At the HSEsol level, hauerite (MnS$_{2}$) (Pa$\bar{3}$) shows a bulk modulus of 72 GPa. As measured, it has a bulk modulus of 76 GPa (hauerite, powder, isothermal, static compression).
At the DFT-PBE level, kosmochlor (CrNaSi$_{2}$O$_{6}$) shows a bulk modulus of 118 GPa. Experimentally, CrNaSi2O6 (C2/c) has a bulk modulus of 134 GPa (with a fitted pressure derivative of 2.0, by high-pressure x-ray diffraction, on a single crystal).